| compound | space group | case | theory | remark | result | experiment |
|---|---|---|---|---|---|---|
| Ag2CuSn | #11 | -0.5% uniaxial strain parallel to [001] | PBE | - | volume 18 Å³ per atom | - |
| sodium hydrogen difluoride | #166 | -3.6% uniaxial strain parallel to [0001] | PBEsol | - | volume 12 Å³ per atom | unstrained NaHF2 (R-3m): volume 11.98 Å³/atom (diffraction) |
| CrMoC2 | #166 | +2% isotropic strain within the (0001) plane | PBE | - | relative change in the (0001) interplanar spacing -1.874 % | - |
| VTaO4 | #166 | - | r2SCAN+rVV10 | - | net magnetic moment μ 0.3 μB per atom | - |
| Sr2SnS4 | #40 | +2% strain along the [100] axis, no transverse cell relaxation | HSE06@PBE | - | computed bandgap energy 3.5 eV | - |
| cubic lithium iodide | - | at 1 GPa | r2SCAN | - | melting point 901.5 K | LiI (Fm-3m) at ambient pressure: melting point 742 K (evaluated literature value) |
| CsBa2AsCl2 | #187 | - | PBE | doubtful | static k value 15 | - |
| InGa5P3As3 | #156 | at 4.5 GPa | PET-MAD-S 1.6 (machine-learned potential) | - | volume 21 Å³ per atom | - |
| tin diselenide | #227 | - | SCAN | - | E_f -0.4 eV atom⁻¹ | SnSe2 (P-3m1): formation enthalpy -124.7 kJ/mol (298 K) |
| HfZrSe2Te2 | #6 | -1.6% uniaxial strain parallel to [001] | LDA | - | N(E) within ~0.2 eV of EF 0.227 states/eV per atom; E(ε) − E(0) 2.138 meV/atom; uniaxial stress σ (positive in tension) -1.495 GPa | - |
| Li2BrI | R3m | - | r2SCAN+rVV10 | doubtful: it includes the strain energy of another functional's geometry | E_f -1.7 eV atom⁻¹ | - |
| Fe3TeO6 | R3 | - | MACE-MPA-0 (machine-learned potential) | - | volume 12 Å³ per atom | - |